Computed values

* hafnium niobium nitride (HfNb2N3) (I4/mmm): PBE volume 11.2 Å³/atom
* ordered Cs0.5Li0.5Cl0.5Br0.5 (R3m), at 1 GPa: WC volume 27.8 Å³/atom
* ordered PbZr0.5Ti0.5O3 (P4mm), -3% biaxial strain in the (001) plane: PBE volume 14.7 Å³/atom
* HfZr2GeO8 (Cm): vdW-DF2 volume 14.4 Å³/atom
* SnPtS4 (P2/m), +1% biaxial strain in the (100) plane: PBE+D3(BJ) volume 20.2 Å³/atom
* ordered AgMg0.5Hg0.5AsS3 (P1), -0.75% uniaxial strain along [100]: r2SCAN volume 22.2 Å³/atom
* HfNbCr2Mo4 (P4/mmm), +2% uniaxial strain along [001]: PBEsol volume 15.1 Å³/atom
* HgMgSe2 (P3m1): PBE volume 28.8 Å³/atom
* Fe2PdNi (Pmm2): PBEsol volume 12.1 Å³/atom
* calcium mercury antimonide (CaHg2Sb2) (I4/mmm), at 4 GPa: PET-MAD-S 1.6 (machine-learned potential) (remark: doubtful: it relaxed to a cell whose proportions differ from the given one's by over 8%) volume 27.0 Å³/atom
* tetragonal BaTiO3 (P4mm), +1% biaxial strain in the (100) plane: PBEsol volume 12.8 Å³/atom; vs experiment: unstrained BaTiO3 (P4mm): volume 12.85 Å³/atom (diffraction)
* Ga4PAs3 (Amm2), +3.6% uniaxial strain along [100]: GFN1-xTB (tight binding) volume 24.0 Å³/atom
* BaPtBi (P213): PBE volume 33.9 Å³/atom
* zinc-blende CdTe (F-43m), +2% biaxial strain in the (111) plane: bond-order (force field) volume 35.0 Å³/atom; vs experiment: unstrained CdTe (F-43m): volume 34.01 Å³/atom (diffraction)
* tin mercury selenide (SnHgSe2) (P-4m2): LDA volume 32.0 Å³/atom
* Pb2HfGeN4 (Cm), +3% uniaxial strain along [100]: PBE volume 17.1 Å³/atom
* LaSO (Cmce), -1.5% biaxial strain in the (001) plane: PET-OMAD-S (machine-learned potential) volume 18.9 Å³/atom; vs experiment: unstrained LaSO (Cmce): volume 19.43 Å³/atom (diffraction)
* GeSiCSn (Cm), at 10 GPa: PBEsol volume 16.1 Å³/atom
* WNbAl10 (P312): r2SCAN volume 15.5 Å³/atom
* zirconium niobium nitride (ZrNb2N3) (C2/m): SevenNet-l3i5 (machine-learned potential) volume 11.4 Å³/atom
* yttrium aluminum silicide (Y2AlSi2) (Immm): PET-OMat-S (machine-learned potential) volume 20.4 Å³/atom; vs experiment: volume 20.17 Å³/atom (diffraction)
* Si2GeO6 (C222), -2% biaxial strain in the (100) plane: PBEsol volume 14.3 Å³/atom
* alpha-Sn (Fd-3m): MACE-MPA-0 (machine-learned potential) volume 35.8 Å³/atom; vs experiment: volume 34.19 Å³/atom (diffraction)
* In2GaSb3 (Imm2): PBE volume 34.7 Å³/atom